Within DFT-PBEsol, nickel trichloride [R3̄c, no. 167] is found to have an atomic volume of 18.5 Å³ per atom. Within DFT-PBEsol, PbBa₂Br₃I₃ [P3, no. 143] is found to have an atomic volume of 33.9 Å³ per atom. Within DFT-r2SCAN, Al2B2P3As [P3m1] is found to have an atomic volume of 16.5 Å³ per atom. Within PET-OMat-S (machine-learned potential), CoCs₅SeO₂ [P4/mmm, no. 123] is found to have an atomic volume of 38.0 Å³ per atom. Cd2Hg2SeTe3 [P3m1] was studied in DFT-HSE06, where its atomic volume equals 33.8 Å³ per atom. Within DFT-r2SCAN, Zn₃Ga₂RuLa₃ [P6̄2m, no. 189] is found to have an atomic volume of 22.0 Å³ per atom. Within GFN1-xTB (tight binding), Ga₅InP₂As₄ [Pm, no. 6] (biaxially strained by +2.4% in the (001) plane) is found to have an atomic volume of 24.4 Å³ per atom. When unstrained CaO (Fm-3m) is measured, the volume is 13.97 Å³/atom (293 K, diffraction). rocksalt calcium oxide [Fm3̄m, no. 225] (biaxially strained by -3.6% in the (110) plane) was studied in DFT-PBEsol, where its atomic volume equals 12.9 Å³ per atom. Within DFT-r2SCAN, AgCuAl2S4 [I-42m] (+1% biaxial strain in the (001) plane) is found to have an atomic volume of 19.8 Å³ per atom. HfCu₂S₂Se [C2/m, no. 12] was studied in PET-OMAD-S (machine-learned potential), where its atomic volume equals 19.2 Å³ per atom. ZnPd₃Sr₂Ge₄ [P4̄m2, no. 115] (-1% axial strain in the [001] direction) was studied in DFT-r2SCAN, where its atomic volume equals 19.8 Å³ per atom. Experiment gives unstrained CsO2 (I4/mmm) a volume of 24.55 Å³/atom (diffraction). tetragonal cesium superoxide [I4/mmm, no. 139] (biaxially strained by -1.2% in the (001) plane) was studied in DFT-PBEsol, where its atomic volume equals 21.8 Å³ per atom. In₂Ca₃O₆ [I4/mmm, no. 139] was studied in vdW-DF3-opt1, where its atomic volume equals 14.3 Å³ per atom. Al₃Ga₂P₅ [R3m, no. 160] (+3.6% axial strain in the [112̄0] direction) was studied in GFN1-xTB (tight binding), where its atomic volume equals 22.2 Å³ per atom. Ga₅N₄Sb [R3m, no. 160] was studied in rev-vdW-DF2, where its atomic volume equals 14.7 Å³ per atom. Measurements on Cu2ZnSnS4 (I-4) find a volume of 20.02 Å³/atom (293 K, diffraction). Within DFT (LDA), CZTS [I4̄2m, no. 121] is found to have an atomic volume of 19.2 Å³ per atom. OsMnCsO₆ [P3̄1m, no. 162] was studied in DFT-r2SCAN, where its atomic volume equals 16.7 Å³ per atom. Within PET-OMat-S (machine-learned potential), Sn₂CdPb₂S₅ [R3̄m, no. 166] (biaxially strained by +0.5% in the (0001) plane) is found to have an atomic volume of 25.0 Å³ per atom. In the lab, MgSb2O6 (P42/mnm) shows a volume of 10.97 Å³/atom (diffraction). Within CHGNet 0.3.0+D3(BJ) (machine-learned potential), magnesium antimonate [C2/m, no. 12] is found to have an atomic volume of 12.5 Å³ per atom. Within PET-OMAD-S (machine-learned potential), Al₄In₂N₃As₃ [Cm, no. 8] is found to have an atomic volume of 17.4 Å³ per atom. Within DFT-r2SCAN, Pt₅Pd [C2/m, no. 12] (P = 5 GPa) is found to have an atomic volume of 15.0 Å³ per atom. Within DFT-HSE06, ZnMg₇ [P6̄m2, no. 187] (+1% axial strain in the [11̄00] direction) is found to have an atomic volume of 21.7 Å³ per atom. BiCa₂I [R3̄m, no. 166] (P2/m-ordered, unlike-pair fraction 50%) was studied in DFT-PBEsol, where its atomic volume equals 34.4 Å³ per atom. Within DFT-r2SCAN, Al2Ga3As5 [Imm2] is found to have an atomic volume of 22.8 Å³ per atom. In the lab, TiC (Fm-3m) at ambient pressure shows a volume of 10.13 Å³/atom (diffraction). titanium carbide [P6₃/mmc, no. 194] (P = 2 GPa) was studied in DFT-r2SCAN, where its atomic volume equals 10.7 Å³ per atom. Within DFT-PBEsol, NbTaSr₂N₂O₄ [P4cc, no. 103] (P = 5 GPa) is found to have an atomic volume of 12.6 Å³ per atom. Within PET-OMAD-S (machine-learned potential), Sn3Te [I-4] is found to have an atomic volume of 28.1 Å³ per atom. Sn₂Zn₂Sr₃ [Immm, no. 71] (biaxially strained by -1.5% in the (001) plane) was studied in BEEF-vdW, where its atomic volume equals 31.6 Å³ per atom. Within DFT-PBEsol, SnIn₂Fe₆Sb [P6̄m2, no. 187] (spins antiparallel between neighbouring (112̄0) planes) is found to have an atomic volume of 16.0 Å³ per atom. Within rev-vdW-DF2, CoTeI [P2₁/m, no. 11] is found to have an atomic volume of 25.3 Å³ per atom. BiSb3S3 [R-3m] (-2% biaxial strain in the (0001) plane) was studied in r²SCAN+D3(BJ), where its atomic volume equals 26.8 Å³ per atom. Experimentally, unstrained Bi4Se3 (R-3m) has a volume of 30.08 Å³/atom (diffraction). laitakarite (Bi4Se3) [R-3m] (+1.2% uniaxial strain along [0001]) was studied in PET-OMat-S+D3(BJ) (machine-learned potential), where its atomic volume equals 29.9 Å³ per atom.